DFT results

Sn3TeSe5 (P3m1) by optB86b-vdW => cell volume per atom 27.2 Å³ per atom
LiTiWO5 (Amm2), +1.5% uniaxial strain along [001] by CHGNet 0.3.0 (machine-learned potential) => cell volume per atom 12.2 Å³ per atom
Ge3Si (P3m1) by LDA => cell volume per atom 21.2 Å³ per atom
RuNi (R-3m, #166), +2% biaxial strain in the (0001) plane by r²SCAN => cell volume per atom 12.5 Å³ per atom
Mo3Cr3Ga2 (R32, #155) by r²SCAN => cell volume per atom 13.5 Å³ per atom
barium orthotitanate (Ba2TiO4) (I4/mmm, #139) by WC => cell volume per atom 15.1 Å³ per atom [observed: Ba2TiO4 (P21/c): volume = 17.65 Å³/atom (diffraction)]
Mn4HgPb (P-6m2, #187), -1.2% biaxial strain in the (10-10) plane by SevenNet-0 (machine-learned potential) => cell volume per atom 18.0 Å³ per atom
cubic sodium tantalum oxide (Pm-3m, #221) by LDA => cell volume per atom 11.9 Å³ per atom [observed: volume = 12.15 Å³/atom (diffraction)]
tin(IV) nitride (Sn3N4) (I-43d, #220) by PBEsol+D3 => cell volume per atom 14.3 Å³ per atom
tetragonal strontium magnesium tungstate, +1% biaxial strain in the (001) plane by GGA-PBEsol => cell volume per atom 12.5 Å³ per atom
ReMoS3Se (P3m1, #156) by optB88-vdW => cell volume per atom 18.9 Å³ per atom
TiWO5 (Amm2, #38), -3% biaxial strain in the (100) plane by GGA-PBE => cell volume per atom 12.6 Å³ per atom
Ta2NbMoCo8 (P3m1, #156) by PET-OMat-S (machine-learned potential) => cell volume per atom 12.5 Å³ per atom
MgCdZn2S4 (P3m1, #156) by PET-OMAD-S (machine-learned potential) => cell volume per atom 21.4 Å³ per atom
sulvanite-type copper tantalum selenide (P-43m, #215), -0.5% uniaxial strain along [111] by PET-OMat-S (machine-learned potential) => cell volume per atom 23.3 Å³ per atom
Cu3TeS3Cl (R3m), +3% biaxial strain in the (0001) plane by GGA-PBEsol => cell volume per atom 20.1 Å³ per atom [observed: unstrained Cu3TeS3Cl (R3m): volume = 20.34 Å³/atom (293 K, diffraction)]